Computed values

When Pd2P4S11O (space group P2) is calculated with WC (remark: doubtful: it includes the strain energy of another functional's geometry), the excess enthalpy over a mechanical mixture of Pmna PdP2O6 and Pmna PdP2S6 is 9.442 meV/atom.
When CsNaSe (space group P4/nmm) is calculated with GAM (remark: without LO-TO splitting), the top zone-centre optical mode is 167 cm⁻¹.
When SrSnO3 (space group Cmcm) is calculated with HSE06 hybrid DFT, the volume per atom is 13.2 Å3/atom. As measured, SrSnO3 (Pnma) has a volume of 13.13 Å³/atom (diffraction).
We ran PET-OMAD-S (machine-learned potential) on V2Ag3Zn (space group P4/mmm) (remark: not the ground state) and found that its lowest zone-center optical phonon frequency (negative if imaginary) is 67.64 cm⁻¹.
When Fr2AsOCl5 (space group I4mm) is calculated with r²SCAN+D3(BJ), the me* is 0.86 m_e.
When Gd6Ga2CO (space group Fm-3m) is calculated with HSE06 hybrid DFT, the total magnetic moment per atom is 4.36 μB per atom.
When Hf2Ge (space group I4/mcm) (+3% uniaxial strain along [100]) is calculated with HSE06 hybrid DFT (remark: doubtful), the near-Fermi-level density of states (DOS, window half-width ≈ 0.2 eV) is 0.324 states/eV per atom.
We ran HSE06 hybrid DFT on CuBC4N4 (space group P-43m) (-4.5% uniaxial strain parallel to [001]) and found that its volume per atom is 16.0 Å3/atom.